DFT results

crystal & space group & system & method & remark & atomic volume [A^3/atom] & experiment \\
\hline
In$_6$AlAs$_5$Sb$_2$ & Cm & under uniaxial strain of -1% in the [010] direction & DFT-PBEsol & - & 29.0 & - \\
HfNbSi$_2$ & Pmmm & - & DFT-PBEsol & - & 16.2 & - \\
Mg$_2$CdZnO$_4$ & Pm & +1.6% (001) biaxial strain & AM05 & - & 13.2 & - \\
Nb3NiZn & I4mm & - & PET-OMAD-S (machine-learned potential) & - & 15.4 & - \\
GeSn2N4 & P21/m & +1.5% uniaxial strain along [001] & DFT (r2SCAN) & - & 15.3 & - \\
LaYO$_3$ & P3m1 & - & DFT (r2SCAN) & - & 15.0 & - \\
Sr$_2$HfTiO$_6$ & I4/m & - & SevenNet-0 (machine-learned potential) & - & 13.1 & - \\
TaNbO$_5$ & I4mm & - & MACE-MPA-0 (machine-learned potential) & - & 19.4 & - \\
BaTiO3 & Amm2 & -3% biaxial strain in the (001) plane & rigid-ion Morse (force field) & doubtful & 12.3 & unstrained BaTiO3 (Amm2): volume = 12.87 Å³/atom (diffraction) \\
4H-ZnS & P63mc & - & DFT (LDA) & - & 19.0 & volume = 19.81 Å³/atom (4-layer polytype, diffraction) \\
MgHgZnTe$_3$ & P3m1 & -3% (0001) biaxial strain & DFT-PBE & - & 32.3 & - \\
AuAl & R-3m & - & DFT (r2SCAN) & - & 16.8 & - \\
rutile HfO$_2$ & - & - & MACE-MPA-0 (machine-learned potential) & - & 12.7 & HfO2 (P21/c): volume = 11.53 Å³/atom (diffraction) \\
TaRuCN & P4/mmm & - & DFT (LDA) & - & 10.1 & - \\
Ga$_3$AlP$_2$As$_2$ & Pm & -1.6% (001) biaxial strain & PET-OMAD-S+D3(BJ) (machine-learned potential) & - & 20.4 & - \\
zinc-blende InP & - & - & PET-MAD-S 1.6 (machine-learned potential) & - & 25.7 & volume = 25.41 Å³/atom (diffraction) \\
WPtPd & Imm2 & - & EAM (force field) & - & 16.1 & - \\
SrTiO3 & R3m & - & DFT-PBE & - & 12.4 & SrTiO3 (Pm-3m): volume = 11.91 Å³/atom (diffraction) \\
TaWTe$_8$ & P422 & under uniaxial strain of -1% in the [001] direction & DFT-PBE & - & 29.9 & - \\
Ga$_3$AlPAs$_3$ & Amm2 & under uniaxial strain of -1.6% in the [010] direction & PET-OMAD-S (machine-learned potential) & - & 21.9 & - \\
Ta$_2$Mo$_2$Ge$_3$Si$_5$ & Amm2 & - & DFT-PBEsol & - & 14.4 & - \\
VSnSe4 & P-3m1 & - & PBE+D3(BJ) & - & 22.4 & - \\
α-quartz SiO2 & P3121 & - & PBE+D3(BJ) & - & 12.1 & volume = 12.55 Å³/atom (diffraction) \\
wurtzite InN & - & -4.5% (10$\bar{1}$0) biaxial strain & PET-OMat-S (machine-learned potential) & - & 15.3 & unstrained InN (P63mc): volume = 15.39 Å³/atom (diffraction) \\
1T-PtTe$_2$ & - & - & r2SCAN+D3(BJ) & - & 24.7 & volume = 24.43 Å³/atom (diffraction) \\
Ti$_3$Zn & Pm$\bar{3}$m & - & DFT (LDA) & - & 15.0 & - \\
PbSi & P3m1 & - & MACE-MPA-0 (machine-learned potential) & - & 27.1 & - \\
In$_2$AlSb$_3$ & C222$_1$ & - & DFT-PBEsol & - & 32.7 & - \\
2H-AlN & - & +1.5% (0001) biaxial strain & PBE+D4 & - & 10.6 & unstrained AlN (P63mc): volume = 10.43 Å³/atom (diffraction) \\
zinc-blende AlAs & - & under uniaxial strain of +4.5% in the [001] direction & GFN1-xTB (tight binding) & - & 22.0 & unstrained AlAs (F-43m): volume = 22.67 Å³/atom (diffraction) \\
TiNbO$_4$ & Cmmm & - & CHGNet 0.3.0 (machine-learned potential) & - & 11.5 & - \\
GeSi$_2$N$_4$ & Pm & -2.4% (100) biaxial strain & GFN1-xTB (tight binding) & - & 11.5 & - \\